Simulation summary

1. ZrNb2Si2C5 in P3m1, no. 156: r2SCAN volume per atom 13.1 Å3/atom
2. LiZrRhSn in F-43m, no. 216, -1.5% biaxial strain in the (001) plane: r2SCAN E_strained − E_unstrained 5.192 meV per atom, average in-plane normal stress (+ tensile, − compressive) -3.107 GPa
3. rock salt SrS: r2SCAN bulk elastic modulus 52 GPa [experiment: bulk modulus = 58 GPa (powder)]
4. SiO2 in P21/c, no. 14, -0.8% biaxial strain in the (001) plane: Vashishta (force field) volume per atom 13.7 Å3/atom [experiment: unstrained SiO2 (P3221): volume = 12.55 Å³/atom (diffraction)]